Simulation summary

Crystal & Space group & Case & Functional & Remark & Result & experiment \\
\hline
half-Heusler titanium nickel stannide & F$\bar{4}$3m & - & r2SCAN, at 300 K with vibrations & - & V/N 17 Å³/atom & volume = 17.44 Å³/atom (diffraction) \\
stannite CZGSe & - & - & BEEF-vdW & - & V/N 23 Å³/atom & volume = 21.73 Å³/atom (diffraction) \\
YAH (yttrium monoaluminate) & - & - & rVV10 & - & unit-cell edge length a 3.489 Å; lattice constant c 11.507 Å & a = 3.68, c = 10.52 Å (diffraction) \\
L21 Pd$_2$TiIn & - & - & vdW-DF-cx & - & net spin moment 0.0 Bohr magnetons per atom & - \\
OsGe$_2$ (osmium digermanide) & C2/m & - & revPBE & - & ΔH$_f$ -0.1 eV atom⁻¹ & - \\
rock-salt lithium hydride & - & - & rev-vdW-DF2 & - & elastic tensor component C$_{33}$ 81.5 GPa; elastic tensor component C$_{44}$ 49.7 GPa; elastic tensor component C$_{66}$ 49.7 GPa & C44 = 46.37 GPa (single crystal, 298 K, 7Li isotope, adiabatic) \\
orthorhombic Sb2Se3 & Pnma & - & PBE & the highest polar mode's & ω$_{TO}$(Γ) 220 1/cm & - \\
hexagonal InGaO$_3$ & - & - & HSE06 & - & ΔH$_f$ -1.8 eV atom⁻¹ & - \\
antifluorite dipotassium selenide & Fm$\bar{3}$m & using the r2SCAN-rVV10 relaxed structure & HSE06 & - & computed E$_g$ 3.1 eV & - \\
Ba$_3$GeS$_5$ & Pnma & - & HSE06 & - & V/N 28 Å³/atom & volume = 27.49 Å³/atom (296 K, diffraction) \\
tetragonal CsPb$_2$Br$_5$ & - & - & BEEF-vdW & - & elastic tensor component C$_{33}$ 14.0 GPa; elastic tensor component C$_{44}$ 6.9 GPa; elastic tensor component C$_{66}$ 12.7 GPa & - \\
double perovskite Ca$_2$AlNbO$_6$ & - & - & revPBE+D3 & - & unit-cell edge length a 5.360 Å; lattice constant b 5.431 Å; lattice constant c 9.303 Å; unit-cell angle β 125.06 deg & a = 5.378, b = 5.415 Å (X-ray powder diffraction, on the paper's own axes) \\
Y-124 (Y-124) & - & - & r2SCAN+D3 & - & bulk elastic modulus 124 GPa & bulk modulus = 118 GPa (powder, neutron diffraction) \\
eitelite Na$_2$Mg(CO$_3$)$_2$ & - & - & BEEF-vdW & - & ΔH$_f$ -1.9 eV atom⁻¹ & - \\
Rb2CuCl4 & Cmce & - & PBE & - & V/N 30 Å³/atom & volume = 28.70 Å³/atom (diffraction) \\
CaTe$_2$O$_5$ & P2$_1$/c & - & PBE0 & - & V/N 17 Å³/atom & volume = 16.87 Å³/atom (293 K, diffraction) \\
MgBr$_2$ (magnesium dibromide) & P$\bar{3}$m1 & - & HSE06 & - & ΔH$_f$ -1.7 eV atom⁻¹ & formation enthalpy = -518.6 kJ/mol (298 K) \\
matlockite-type lead bromofluoride & - & - & optB88-vdW & - & V/N 23 Å³/atom & volume = 22.10 Å³/atom (diffraction) \\
NaGe$_3$P$_3$ & Pmc2$_1$ & - & HSE06+D3 & - & computed E$_g$ (direct) 2.01 eV & - \\
PrNi5 & P6/mmm & - & revPBE+D3 & - & longitudinal sound speed 5.37 km/s; transverse sound velocity v$_t$ 2.91 km/s; Debye temperature (Θ$_D$) 404 K & Debye temperature = 334 K (calorimetric) \\
skutterudite cobalt triarsenide & Im$\bar{3}$ & at the r²SCAN equilibrium geometry & B3LYP & - & computed E$_g$ 0.9 eV & band gap = 0.25 eV (skutterudite, approximate) \\
FeOCl (ferric oxychloride) & Pmmn & - & PBEsol & - & ΔH$_f$ -1.1 eV atom⁻¹ & formation enthalpy = -414.2 kJ/mol (powder, 298 K, calorimetry) \\
MgCu2-type ZrFe$_2$ & - & - & vdW-DF2 & - & V/N 15 Å³/atom & volume = 14.83 Å³/atom (diffraction) \\
LaPdBi & F-43m & - & AM05 & - & polycrystalline shear modulus G 36.3 GPa; effective isotropic Young modulus Y 94.4 GPa; effective isotropic Poisson ratio 0.299; elastic tensor component C$_{11}$ 139 GPa; elastic tensor component C$_{12}$ 47.6 GPa; elastic tensor component C$_{13}$ 47.6 GPa & Young's modulus = 83 GPa (half-Heusler, polycrystal, spark plasma sintered, PEM) \\